Calculated properties

tetragonal RhAuZn2 (space group I4/mmm, No. 139)
functional: r²SCAN
ρ: 12.52 g/cc
cohesion energy: 3.32 eV/atom
density of states at the Fermi energy: 0.223 per eV per atom

orthorhombic nickel diphosphide (NiP2) (space group Pnnm, No. 58), without spin polarization
functional: r²SCAN
atomic volume: 14 A^3/atom
observed: NiP2 (C2/c): volume 14.50 Å³/atom (diffraction)

Al2O3: α-Al2O3 with 2 N added and 1 O removed, in charge state −2, structure b13ab7
functional: our DFT code (PBEsol)
E − E_start: -1.83 eV

strained GaInAs2 with ε = +2%
functional: VASP (HSE06, coarse mesh)
band-to-band radiative recombination coefficient B: 0.411 10⁻¹⁰ cm³/s
direct electron Auger coefficient Cn (log10): -28.02 cm⁶/s
energy offset of the lowest satellite valley (X or L): 0.652 eV

monoclinic Ho2Mo2C3 (space group C2/m, No. 12)
functional: r²SCAN
formation energy from the elements: -0.5 eV/atom

orthorhombic BaCu2S2 (space group Pnma, No. 62)
functional: r2SCAN+rVV10
net spin moment: 0.0 Bohr magnetons per atom

tetragonal PrZrGe (space group I4/mmm, No. 139)
functional: r²SCAN
formation energy from the elements: -0.8 eV/atom

tetragonal ThCo2Ge2 (space group I4/mmm, No. 139)
functional: r²SCAN
formation energy from the elements: -0.6 eV/atom

hexagonal BaAuP (space group P63/mmc, No. 194)
functional: r2SCAN+rVV10
formation energy from the elements: -1.0 eV/atom

monoclinic NaAgO2 (space group C2/m, No. 12), ion: Na, by: vacancy, directions: 1
functional: r2SCAN (on a learned potential's structures, which DFT didn't relax again where its forces were small, with any size correction from that potential's own relaxations)
Na vacancy migration barrier: 0.24 eV

1T-TiSeS
functional: rev-vdW-DF2
net spin moment: 0.0 Bohr magnetons per atom

tetragonal Np2NiC2 (space group I4/mmm, No. 139)
functional: r²SCAN
site magnetic moment (max.): 2.68 μ_B
saturation magnetization: 0.91 T
magnitude of the spin polarisation of the Fermi-level density of states: 80 %
lowest energy among non-FM spin configurations, referenced to FM: 23 meV per magnetic atom